Computed values

DFT (PBEsol) gives HfTa2AlC4 (space group Pmmm) (remark: without LO-TO splitting) a highest optical phonon frequency at Γ of 725 1/cm.
r2SCAN meta-GGA gives GaAs (remark: without LO-TO splitting) a highest optical phonon frequency at Γ of 265 1/cm. In experiments on it, the highest zone-centre phonon is 267.5 cm⁻¹ (zone-centre TO phonon).
vdW-DF-cx predicts that Ba4SbTe2Cl (space group I4/mmm, no. 139) (remark: without LO-TO splitting) has a highest optical phonon frequency at Γ of 119 1/cm.
DFT (PBEsol) gives AgTaNb2W4 (space group C2/m, no. 12) (remark: without LO-TO splitting) a highest optical phonon frequency at Γ of 266 1/cm.
r2SCAN meta-GGA predicts that Ga4NPAs2 (space group Pm) (remark: without LO-TO splitting) has a highest optical phonon frequency at Γ of 556 1/cm.
r2SCAN meta-GGA predicts that CuSi2 (space group P4/mmm, no. 123) (remark: without LO-TO splitting) has a highest optical phonon frequency at Γ of 260 1/cm.
r2SCAN meta-GGA gives SiGeO4 (space group Cc) (+1.6% biaxial strain in the (001) plane, other dimensions held) (remark: without LO-TO splitting) a highest optical phonon frequency at Γ of 1120 1/cm.
HSE06 hybrid DFT gives K3TaSeTe3 (space group R3m, no. 160) (remark: without LO-TO splitting) a highest optical phonon frequency at Γ of 286 1/cm.
MACE-MPA-0 (machine-learned potential) predicts that Na2CdSnTe4 (space group I-4, no. 82) (remark: without LO-TO splitting) has a highest optical phonon frequency at Γ of 170 1/cm.
GFN1-xTB (tight binding) gives Ag4LiI5 (space group R-3m, no. 166) (remark: without LO-TO splitting) a highest optical phonon frequency at Γ of 275 1/cm.
r2SCAN meta-GGA gives HfZr3Pd2 (space group P4mm, no. 99) (remark: without LO-TO splitting) a highest optical phonon frequency at Γ of 225 1/cm.
r2SCAN meta-GGA predicts that Mg2SnSe4 (space group I-42m, no. 121) (on the lattice of Mg2GeSe4) (remark: without LO-TO splitting) has a highest optical phonon frequency at Γ of 293 1/cm.
PET-MAD-S 1.6 (machine-learned potential) gives AgCaScF6 (space group P3, no. 143) (remark: without LO-TO splitting) a highest optical phonon frequency at Γ of 437 1/cm.
DFT (PBEsol) predicts that HgSc2Se2Te2 (space group C2, no. 5) (+1.5% biaxial strain in the (001) plane) (remark: without LO-TO splitting) has a highest optical phonon frequency at Γ of 275 1/cm.
r2SCAN meta-GGA gives FeB-type HfSi (space group Pnma) (+0.5% biaxial strain in the (100) plane) (remark: without LO-TO splitting) a highest optical phonon frequency at Γ of 403 1/cm.
SevenNet-l3i5 (machine-learned potential) predicts that NiGe (space group P4/nmm, no. 129) (remark: without LO-TO splitting) has a highest optical phonon frequency at Γ of 300 1/cm.
HSE06 hybrid DFT gives PdCoO2 delafossite (+0.75% uniaxial strain along [1-100]) (remark: without LO-TO splitting) a highest optical phonon frequency at Γ of 752 1/cm. In experiments on unstrained PdCoO2 (delafossite, R-3m), the highest zone-centre phonon is 730 cm⁻¹ (single crystal).
PET-OMAD-S (machine-learned potential) predicts that Mg3TlN (space group Pm-3m, no. 221) (remark: without LO-TO splitting) has a highest optical phonon frequency at Γ of 421 1/cm.
HSE06 hybrid DFT gives RhCu2In (space group P4/mmm) (+2.4% uniaxial strain along [001]) (remark: without LO-TO splitting) a highest optical phonon frequency at Γ of 221 1/cm.
r2SCAN meta-GGA predicts that Pd5Tl (space group Cmmm, no. 65) (remark: without LO-TO splitting) has a highest optical phonon frequency at Γ of 191 1/cm.
DFT (PBEsol) gives CsRbLiSb (space group P2_1/m, no. 11) (remark: without LO-TO splitting) a highest optical phonon frequency at Γ of 437 1/cm.
PET-OMAD-S (machine-learned potential) gives AuBC4N4 (space group P-43m, no. 215) (remark: without LO-TO splitting) a highest optical phonon frequency at Γ of 2271 1/cm.
DFT (PBEsol) gives B2AsSb (space group R3m, no. 160) (+3% uniaxial strain along [1-100]) (remark: without LO-TO splitting) a highest optical phonon frequency at Γ of 666 1/cm.
HSE06 hybrid DFT predicts that CaRu2GeP (space group I4mm) (remark: without LO-TO splitting) has a highest optical phonon frequency at Γ of 378 1/cm.